DFT results

Q: What does DFT (r2SCAN) give for magnesium boron nitride (Mg3BN3) (P4/mmm, no. 123) (uniaxial strain ε = -1.2% along [110])?
A: The theoretical direct band gap is 0.822 eV.

Task: estimate the DD-r2SCANH result for defect chalcopyrite CdAl2Te4 (I-4, no. 82).
Answer: theoretical direct band gap 2.865 eV

Task: estimate the r2SCAN0 result for SrCa4CdSe6 (C2/m, no. 12) (ε_biax = -1.2% in the (010) plane).
Answer: theoretical direct band gap 3.963 eV

Task: estimate the DFT (r2SCAN) result for Mg2Ga3AlO8 (R3m, no. 160).
Answer: theoretical direct band gap 3.989 eV

Task: estimate the DFT (r2SCAN) result for NaCuC2 (P4/mmm, no. 123) (ε_biax = -1% in the (110) plane).
Answer: theoretical direct band gap 1.075 eV

Task: estimate the r2SCAN0 result for KPtO6I (P312, no. 149).
Answer: theoretical direct band gap 4.924 eV

Q: What does r2SCAN+D3(BJ) give for Al2AsPSe8 (C2) (remark: doubtful: it relaxed to a cell whose proportions differ from the given one's by over 8%)?
A: The theoretical direct band gap is 1.354 eV.

Q: What does hybrid DFT (HSE06) give for n = 3 Ruddlesden–Popper Sr4Ti3O10 (ε_biax = +1% in the (001) plane, all other strains zero)?
A: The theoretical direct band gap is 3.631 eV.

Q: What does hybrid DFT (HSE06) give for Sc2CuAgSn2S6 (Cm, no. 8) (under uniaxial strain of +2% in the [100] direction, other dimensions fixed)?
A: The theoretical direct band gap is 2.246 eV.

Q: What does DFT (r2SCAN) give for CrVO4-type gallium phosphate (Cmcm, no. 63)?
A: The theoretical direct band gap is 4.301 eV.
As measured, GaPO4 (P3121) has a band gap of 7.1 eV.

Q: What does hybrid DFT (HSE06) give for Ag2InGaSeTe3 (P1, no. 1) (under 4 GPa)?
A: The theoretical direct band gap is 1.296 eV.

Q: What does rSCAN give for Mg4CdO5 (I4/m, no. 87) (constrained to the Mg4ZnO5 lattice)?
A: The theoretical direct band gap is 4.664 eV.

Q: What does PBEsol0 give for Be2Zn3CdSe2Te4 (C2, no. 5) (uniaxial strain ε = -2% along [100])?
A: The theoretical direct band gap is 2.621 eV.

Task: estimate the r2SCAN+SOC result for BaSrPb4Te6 (C2/m, no. 12).
Answer: theoretical direct band gap 0.855 eV

Q: What does hybrid DFT (HSE06) give for β-silicon nitride (uniaxial strain ε = -2.25% along [11-20])?
A: The theoretical direct band gap is 5.965 eV.
Measurements on unstrained Si3N4 (γ, spinel, Fd-3m) find a band gap of 5.05 eV.

Q: What does GW (G0W0 from PBE) give for fluorite-type strontium chloride (ε_biax = -1.5% in the (001) plane)?
A: The theoretical direct band gap is 7.956 eV.
Experimentally, unstrained SrCl2 (Fm-3m) has a band gap of 7.5 eV (Cl K and L2).